At the GGA-PBEsol level, 4H-SiC (space group #186) (P63mc symmetry prior to optimization) shows a computed energy gap of 2.1 eV. In the lab, it shows a band gap of 3.26 eV (4H polytype).
At the HSE level, SrSiP2 (space group #122) shows a computed energy gap of 2.0 eV.
According to optB88-vdW, SrZn2F6 (space group P-31m) (+2% uniaxial strain along [1-100], other dimensions held) has a computed energy gap of 4.6 eV.
At the r2SCAN+D3(BJ) level, Al5P4As (space group #44) (pressurized to 8 GPa) shows a computed energy gap of 1.6 eV.